Task: estimate the HSE06 hybrid DFT result for 27R-SiC (space group R3m) (+3% biaxial strain in the (0001) plane).
Answer: theoretical smallest direct gap 4.113 eV
In experiments on unstrained SiC (cubic, F-43m), the smallest direct gap is 6.0 eV (300 K).

Task: estimate the DFT (PBEsol) result for CuPt-ordered Ga2PAs.
Answer: theoretical band gap 1.0 eV
Measurements on Ga2PAs (alloy, F-43m) find a band gap of 2.0 eV (300 K).